Computed values

We ran B1WC on MgHfN2 in R-3m, No. 166 and found that its calculated direct band gap is 3.531 eV.
When Sc4GaN5 in Immm, No. 71 is calculated with HISS, the calculated direct band gap is 2.480 eV.
We ran r²SCAN on K2MgSnS4 in I-42m and found that its calculated direct band gap is 3.055 eV.
When Rb6Au4BrCl in I4/mmm, No. 139 is calculated with BEEF-vdW, the calculated direct band gap is 1.380 eV.
We ran HISS on Ga3P2Sb in Cm, No. 8 and found that its calculated direct band gap is 1.048 eV. When Ga3P2Sb (alloy, F-43m) is measured, the band gap is 1.7 eV (film, spectroscopic ellipsometry).
When CuBC4N4 in P-43m, No. 215 is calculated with ωB97X (remark: doubtful: the cell isn't fully relaxed), the calculated direct band gap is 9.969 eV.
We ran SCAN0 on CsCl-type H4NF (+4.5% shear strain between [110] and [001]) and found that its calculated direct band gap is 10.12 eV, its energy relative to the unstrained structure is 0.956 meV/atom and its shearing stress (τ) is 1.168 GPa.
We ran HSE06 on Zr3SiO8 in I-42m, No. 121 and found that its calculated direct band gap is 5.860 eV.
When InGa3Se4Te2 in Cm, No. 8 is calculated with HSE06, the calculated direct band gap is 1.541 eV.
When Rb2InSbTe4 in P2/m (on the lattice of Rb2YSbTe4) is calculated with HSE06, the calculated direct band gap is 1.364 eV.
We ran HSE06 on Zn2As3Br in C2/c, No. 15 and found that its calculated direct band gap is 2.355 eV.
When ScAl3N4 in R3m, No. 160 is calculated with HSE06, the calculated direct band gap is 4.482 eV.
When Mg3V2O8 in Cmce, No. 64 (+1% biaxial strain in the (001) plane) is calculated with HSE06, the calculated direct band gap is 5.079 eV, the energy relative to the unstrained structure is 1.494 meV/atom and the average in-plane stress (tensile positive) is 2.136 GPa. In the lab, unstrained Mg3V2O8 (Cmce) shows an optical gap of 3.85 eV (fundamental absorption boundary, optical absorption).
When Zn3Mg3Se5Te in P3m1, No. 156 is calculated with r2SCAN0, the calculated direct band gap is 2.541 eV.
When Ca2SiGeO6 in Fm-3m, No. 225 (on the lattice of Sr2SiGeO6) is calculated with HSE06, the calculated direct band gap is 3.111 eV.
We ran LDA on antifluorite K2Te (+3% uniaxial strain along [001]) and found that its calculated direct band gap is 2.228 eV.